We ran DFT (LDA) on NbAl4 in P4/nmm (compare: mixture) and found that its V_0 (LDA) is 15.46 Å^3/atom and its E_f (LDA) is -0.320 eV per atom.

We ran DFT (r2SCAN) on Mn3Ni3GeAs2 in P3m1 and found that its density is 7.13 g cm⁻³, its energy relative to competing phases is 18 meV per atom, its cohesive energy is 4.06 eV per atom and its density of states at the Fermi energy is 0.35 per eV per atom.

We ran r2SCAN+rVV10 on CuIn2AsSe2 in I-4m2 and found that its atomic volume is 25.5 Å^3/atom.

When RbNaCu2O4 in P21/m is calculated with hybrid DFT (HSE06), the theoretical energy gap is 2.77 eV.

We ran r2SCAN+rVV10 on RbTlNi3S4 in Fmm2 and found that its Debye sound velocity is 1.64 km s⁻¹, its maximum sound velocity over all directions is 3.99 km s⁻¹, its slowest speed of sound in any crystal direction is 0.97 km s⁻¹, its longitudinal acoustic impedance of the polycrystalline aggregate is 15.4 MRayl and its amorphous limit of the lattice thermal conductivity at 300 K from the Cahill model is 0.43 W m⁻¹ K⁻¹.

We ran DFT (r2SCAN) on BaMnCuAs2 in P42/mmc and found that its total magnetic moment per atom is 0.80 μB/atom.

We ran r2SCAN+U on Fe2Mo2O9 in Immm and found that its largest atom-resolved magnetic moment is 3.70 Bohr magnetons, its spontaneous magnetization is 0.00 T and its energy by which FM order is favored over the best competing order is -174 meV per magnetic atom.

We ran r2SCAN+rVV10 on BiInSe2 in R-3m and found that its density is 7.03 g cm⁻³, its energy relative to competing phases is 81 meV per atom and its cohesive energy is 3.09 eV per atom.

When Ra2AuBi in Fm-3m is calculated with r2SCAN+rVV10, the total magnetic moment per atom is 0.00 μB/atom.

We ran r2SCAN+U on Ba6Co5NbO17 in P1 (remark: the magnetic order is undecided) and found that its largest atom-resolved magnetic moment is 2.90 Bohr magnetons, its spontaneous magnetization is 0.23 T and its energy by which FM order is favored over the best competing order is 0.0 meV per magnetic atom.

When CePtSi in I41md is calculated with DFT (r2SCAN) (remark: the magnetic order is undecided), the largest atom-resolved magnetic moment is 0.86 Bohr magnetons, the spontaneous magnetization is 0.00 T, the unsigned degree of spin polarisation at E_F is 0.0 % and the energy by which FM order is favored over the best competing order is 0.0 meV per magnetic atom.

We ran r2SCAN+rVV10 on Ba3TiS5 in P63/mcm and found that its atomic volume is 24.5 Å^3/atom. Experimentally, Ba3TiS5 (I4/mcm) has a volume of 27.40 Å³/atom (diffraction).

We ran PBEsol+DMFT at 600 K with a fixed double counting, paramagnetic on NiPSe3 in C2/m (double counting: fixed, kelvin: 600) and found that its DMFT mass renormalization is 2.6, its electronic specific heat coefficient γ per formula unit from dynamical mean-field theory is 17.2 mJ/(mol K²), its largest long-lived local moment along one axis in paramagnetic DMFT is 0.8 Bohr magnetons and its maximum instantaneous local moment along a single axis (DMFT) is 1.21 Bohr magnetons.

When CsMoP2O7 in P21/c is calculated with r2SCAN+U, the density is 4.00 g cm⁻³ and the energy relative to competing phases is -50 meV per atom.

When TiPtGa in P63/mmc is calculated with DFT (r2SCAN), the atomic volume is 15.3 Å^3/atom.

When LiB3O5 in Amm2 is calculated with r2SCANh, the heat of formation is -2.43 eV per atom. Experiment gives Li2B6O10 (Pna21) a formation enthalpy of -1113.7 kcal/mol, or -2.683 eV/atom (polycrystal, 298 K, solution calorimetry).

When BiAuS2 in P3121 is calculated with r2SCAN+rVV10, the theoretical minimum direct band gap is 1.07 eV.

When Ba2PCl in R-3m is calculated with r2SCAN+rVV10, the heat of formation is -2.00 eV per atom.

We ran DFT (r2SCAN) on rock-salt NaF in Fm-3m and found that its density is 2.88 g cm⁻³, its energy relative to competing phases is -637 meV per atom and its cohesive energy is 3.93 eV per atom. Measurements on it find a density of 2.8 g/cm³ (villiaumite) and a cohesive energy of 3.92 eV per atom (NaCl structure).

When Ba3ClF5 in Amm2 is calculated with DFT (PBE), the density is 5.00 g cm⁻³, the energy relative to competing phases is 80 meV per atom and the cohesive energy is 5.05 eV per atom.

When Ba3MoB2O9 in Cm is calculated with DFT (r2SCAN), the heat of formation is -2.85 eV per atom.

We ran hybrid DFT (HSE06) on KBa(CO3)F in P-6m2 and found that its theoretical energy gap is 5.68 eV.

We ran DFT (r2SCAN) on TaO2F in Pmma and found that its heat of formation is -3.26 eV per atom.

When Cs2NaCoAs2 in C2/m is calculated with DFT (r2SCAN), the total magnetic moment per atom is 0.00 μB/atom.